{"formula": "Zr3HfO8", "sg": "P-4m2, tetragonal", "case": "biaxially strained by +1% in the (001) plane", "xc": "PBEsol", "mean atomic volume [Å³/atom]": 11.2}
{"formula": "CaScGa8", "sg": "C2/m, monoclinic", "case": "lattice fixed to that of BaScGa8", "xc": "optB88-vdW", "remark": "doubtful", "average DOS within approximately ±0.2 eV of the Fermi level [states/eV per atom]": 0.440}
{"formula": "TiReS4", "sg": "P-6m2", "xc": "rev-vdW-DF2", "mean atomic volume [Å³/atom]": 18.2}
{"formula": "ThZn2", "sg": "P6/mmm", "case": "+3.6% shear strain between [1-100] and [11-20]", "xc": "LAK", "average DOS within approximately ±0.2 eV of the Fermi level [states/eV per atom]": 1.014, "Fermi-surface average of v_F [10⁵ m/s]": 3.514}
{"formula": "In3Ga2AlP6", "sg": "C2", "case": "on the lattice of In3Ga2AlAs6", "xc": "AM05", "computed bandgap [eV]": 0.58}
{"formula": "NbTi3O8", "sg": "P63mc, hexagonal", "xc": "PBEsol", "remark": "doubtful", "average DOS within approximately ±0.4 eV of the Fermi level [states/eV per atom]": 0.311}
{"formula": "iron orthovanadate-II", "case": "shear strain of +2.25% between the [001] and [010] directions", "xc": "RPBE", "remark": "not the ground state", "net magnetic moment μ [μB/atom]": 0.83}
{"formula": "θ-aluminum(III) oxide", "sg": "C2/m, monoclinic", "case": "uniaxial strain ∥ [001]: +1%", "lab value": "unstrained Al2O3 (corundum, R-3c): highest zone-centre phonon 751 cm⁻¹ (ceramic, Raman backscattering)", "xc": "PBEsol", "remark": "without LO-TO splitting", "maximum zone-center phonon frequency (no LO-TO splitting) [1/cm]": 808}
{"formula": "ZnAl2", "sg": "P-3m1", "case": "-3% biaxial strain in the (0001) plane, other dimensions held", "xc": "PET-OMAD-S (machine-learned potential)", "lowest zone-center optical phonon frequency (negative if imaginary) [1/cm]": 111.4}
{"formula": "SrCaSbI", "sg": "Pmmm", "xc": "PBEsol", "remark": "without LO-TO splitting", "maximum zone-center phonon frequency (no LO-TO splitting) [1/cm]": 166}
{"formula": "BaSiN2", "sg": "R3m, rhombohedral", "lab value": "BaSiN2 (Cmce): band gap 4.1 eV (powder, diffuse reflectance)", "xc": "rSCAN", "computed bandgap [eV]": 1.11}
{"formula": "Li2AgHF2", "sg": "P-3m1, trigonal", "case": "biaxially strained by +1.5% in the (0001) plane", "xc": "PBEsol", "mean atomic volume [Å³/atom]": 10.1}
{"formula": "indium(II) selenide", "case": "2D slab", "xc": "PET-OMAD-S+D3(BJ) (machine-learned potential)", "remark": "without LO-TO splitting", "maximum zone-center phonon frequency (no LO-TO splitting) [1/cm]": 230}
{"formula": "cubic strontium titanium trioxide", "case": "uniaxial strain ∥ [001]: -1%", "lab value": "unstrained SrTiO3 (perovskite, Pm-3m): band gap 3.25 eV (indirect)", "xc": "B3LYP", "computed bandgap [eV]": 3.58}
{"formula": "La3Ni4Si4", "sg": "Immm, orthorhombic", "case": "+1% (001) biaxial strain, out-of-plane dimension fixed", "xc": "PBE", "average DOS within approximately ±0.4 eV of the Fermi level [states/eV per atom]": 0.790}
{"formula": "SnGeSeTe", "sg": "P4mm", "xc": "PET-OMat-S (machine-learned potential)", "K_0 [GPa]": 27}